compound	symmetry	system	lab value	functional	result
BaCd2P2	P-3m1	(11-20) surface, 4.5 Å film	bulk BaCd2P2 (P-3m1): band gap = 1.46 eV (powder, photoluminescence)	HSE06@PBE	computed direct band gap 1.657 eV
TiSi2	-	(001)-oriented slab, ~8 Å thick, outermost Ti replaced by Ta	-	LDA	computed Eg 0.00 eV
YCd4SbS3O	Pmmm	-	-	PBE	volume 23.8 Å3/atom
AgCuCo2	P-6m2	-	-	PBE	mean density of states in a window of roughly ±0.4 eV centred on EF 1.013 states/eV per atom; spin polarization ratio near the Fermi energy -67.58 %; maximum local spin moment 1.785 Bohr magnetons